rhombohedral Ge2S3SeSn2 [No. 166] by r²SCAN => volume 23 Å3/atom
perfluoronaphthalene (C10F8) by vdW-DF3-opt2 => volume 12 Å3/atom; vs experimental value: volume = 11.76 Å³/atom (100 K, diffraction)
orthorhombic Pt3TiV4 [No. 65] by r²SCAN => volume 14 Å3/atom
tetragonal Cs3Se4Ta [No. 121] by r²SCAN => volume 51 Å3/atom
monoclinic Co3Pd2V [No. 12] by PET-OMat-S (machine-learned potential) => volume 13 Å3/atom
trigonal AsGa6N4P [No. 156] by r²SCAN => volume 14 Å3/atom
Ge3Si3C2 [Pm] by r²SCAN => volume 16 Å3/atom
orthorhombic As2Na6O12Rb3Sb [No. 23] by SevenNet-0 (machine-learned potential) => volume 17 Å3/atom